Within rev-vdW-DF2, monoclinic ZrO₂ in P2₁/c, #14 (+1.6% biaxial strain in (010), no Poisson relaxation) (remark: doubtful) is found to have a conduction-band effective mass of 2.38 m_e.
SnGe2Se2Te in P3m1 (-0.75% uniaxial strain along [11-20]) was studied in DFT-PBE, where its ⟨ε_⊥⟩ equals 0.263 %.
Pb₂ZrSnO₆ in R3m, #160 was studied in DFT (LDA), where its a-axis lattice constant equals 5.775 Å, its unit cell dimension c equals 14.35 Å, its calculated density equals 8.656 g/cc, its mean NN distance equals 2.104 Å, its shortest bond length from Pb to its first coordination sphere equals 2.428 Å and its longest Pb–neighbour distance in the first coordination sphere equals 2.465 Å.
Within DFT-PBEsol, LaCuOSe in P4/nmm, #129 is found to have an atomic volume of 17 Å3/atom. As measured, it has a volume of 18.19 Å³/atom (diffraction).
Within hybrid DFT (HSE06), GeS in Pnma, #62 (constrained to the GeSe lattice) is found to have a calculated energy band gap of 2.1 eV. When unstrained GeS (orthorhombic, Pnma) is measured, the band gap is 1.8 eV.
Within DFT-PBE, 4H-SiC (-2.4% biaxial strain parallel to (0001)) (remark: without LO-TO splitting) is found to have an ω_max(Γ) of 920 cm-1. In experiments on unstrained SiC (3-layer polytype, F-43m), the highest zone-centre phonon is 795 cm⁻¹ (Raman).
α-quartz SiO₂ in P3₂21, #154 (+2% biaxial strain parallel to (0001)) was studied in DFT-PBE, where its strain energy E_s equals 2.631 meV/atom and its mean in-plane normal stress in the tension-positive convention equals 1.566 GPa.
Within PET-OMat-S (machine-learned potential), a two-dimensional (2D) nanosheet of TiS₂ is found to have an in-plane ⟨Y_2D⟩ of 68.28 N/m.
Within DFT-PBE, Al3InAs4 in P-43m (+1% uniaxial strain along [110], other dimensions held) is found to have a strain energy E_s of 0.854 meV/atom and an axial stress under uniaxial loading (tensile positive) of 1.123 GPa.
Within DFT (LDA), ordered W₀.₅Mo₀.₅Se₀.₅TeS₀.₅ in P3m1, #156 is found to have a directionally averaged hole effective mass (harmonic mean) of 1.112 m_e.
Within MACE-MPA-0+D3(BJ) (machine-learned potential), PbCd₂I₆ in R3m, #160 is found to have a polycrystalline shear modulus in the Voigt-Reuss-Hill approximation of 7.91 GPa, a Hill-averaged Young's modulus of 20.09 GPa, a C11 of 31.58 GPa, a C12 of 13.46 GPa, a C13 of 6.64 GPa and a C33 of 20.13 GPa.
Cu₂SiO₄ in I4₁/amd, #141 (uniaxial strain ∥ [001]: -0.75%) was studied in MACE-MPA-0 (machine-learned potential) (remark: doubtful: it relaxed to a cell whose proportions differ from the given one's by over 8%), where its strain energy E_s equals 0.061 meV/atom and its axial stress under uniaxial loading (tensile positive) equals -0.226 GPa.
PbSiP₂ in P3m1, #156 was studied in GW (G₀W₀@PBE), where its calculated energy band gap equals 0.6 eV.
Al₂NAs in P4̄m2, #115 was studied in SCAN, where its density of electronic states g(E) within roughly 0.2 eV on either side of the Fermi level equals 0.165 states/eV per atom and its Fermi-surface average of v_F equals 4.348 10⁵ m/s.
La2YAl3O9 in Cmmm (+3.6% biaxial strain in the (001) plane, other dimensions held) was studied in DFT-PBE, where its strain energy E_s equals 35.25 meV/atom and its mean in-plane normal stress in the tension-positive convention equals 13.63 GPa.
MgGa2GeN4 in Pmm2 (-2% biaxial strain in the (001) plane) was studied in DFT-PBEsol, where its strain energy E_s equals 6.821 meV/atom and its mean in-plane normal stress in the tension-positive convention equals -4.728 GPa.